Computed values

compound & symmetry & case & functional & volume per atom [Å³/atom] & experiment \\
\hline
Ga4N3P & P3m1 & - & r²SCAN+SOC & 13 & - \\
In4Ga2Sb3As3 & P3m1 & - & DFT (PBEsol) & 29 & - \\
Ba3SrNb2O9 & P-3m1 & -1.2% biaxial strain in the (0001) plane & PET-OMat-S+D3(BJ) (machine-learned potential) & 16 & unstrained Ba3SrNb2O9 (P63/mmc): volume 16.33 Å³/atom (diffraction) \\
TiZrTaSe6 & P3m1 & ε_biax = +0.75% in the (0001) plane & r²SCAN+rVV10 & 23 & - \\
Si3C & R3m & at 5 GPa & DFT (PBEsol) & 14 & - \\
YScOSe2 & P4/nmm & - & r2SCAN meta-GGA & 21 & - \\
TiWS2Se2 & P-3m1 & pressure: 6 GPa & rev-vdW-DF2 & 18 & - \\
α-AlF3 & R-3c & - & DFT-LDA & 10 & volume 10.92 Å³/atom (diffraction) \\
Sb4AsPS4 & Cm & - & r²SCAN+D3(BJ) & 24 & - \\
AlBN2 & R3m & uniaxially strained by +0.8% along [0001] & DFT (PBEsol) & 8 & - \\
TiTaCr4 & F-43m & ε_biax = +2% in the (110) plane & SCAN+rVV10 & 13 & - \\
cooperite (PtS) & - & pressure: 9 GPa & DFT-LDA & 17 & PtS (P42/mmc) at ambient pressure: volume 18.36 Å³/atom (diffraction) \\
AlB2-type HfB2 & P6/mmm & - & r²SCAN+SOC & 10 & volume 9.90 Å³/atom (diffraction) \\
B2NP & P-4m2 & +0.8% biaxial strain in the (001) plane & LAK & 9 & - \\
W & Pm-3n & -1.2% biaxial strain in the (110) plane & MACE-MPA-0 (machine-learned potential) & 16 & unstrained W (Pm-3n): volume 16.42 Å³/atom (diffraction) \\
scheelite LuVO4 & - & - & BEEF-vdW & 12 & LuVO4 (I41/amd): volume 12.80 Å³/atom (298 K, diffraction) \\
In2CN2O2 & P63/mmc & - & DFT (PBEsol) & 12 & - \\
CdGeN2 & I-42d & - & LAK & 14 & - \\
CaScAu2Ga2 & P-3m1 & - & r²SCAN+SOC & 20 & - \\
Pd5SnAs & P4/mmm & - & r²SCAN+D3(BJ)-ATM & 16 & - \\
AgInGa4S4Se4 & P-42m & - & SevenNet-0 (machine-learned potential) & 25 & - \\
ordered Ga0.2Al0.8N & Imm2 & uniaxially strained by +0.5% along [100] & SG4 & 11 & - \\
As2Al2N3P & Pmm2 & - & r2SCAN meta-GGA & 14 & - \\
ordered ZnGeP1.5Sb0.5 & C2 & uniaxially strained by -2.4% along [010] & HSE06 hybrid DFT & 22 & - \\
Rh3P3I5Cl & P31m & - & MACE-MPA-0+D3(BJ) (machine-learned potential) & 25 & - \\
ordered In2S2Te0.5Se0.5 & Imm2 & - & r2SCAN meta-GGA & 32 & - \\
SrCaAuAg & Amm2 & - & DFT (PBEsol) & 27 & - \\
NaLi2Sb & R3m & - & MACE-MPA-0 (machine-learned potential) & 25 & - \\
Ti2Al & P63/mmc & - & PET-MAD-S 1.6 (machine-learned potential) & 17 & - \\
WN2 & Fd-3m & ε_biax = +2.4% in the (001) plane & MS1 & 26 & unstrained WN2 (R-3m): volume 13.18 Å³/atom (diffraction) \\
Na2BaPtO4 & I-4m2 & - & MACE-MPA-0 (machine-learned potential) & 16 & - \\
TaPt2Cu & I4/mmm & - & PET-OMAD-S (machine-learned potential) & 15 & - \\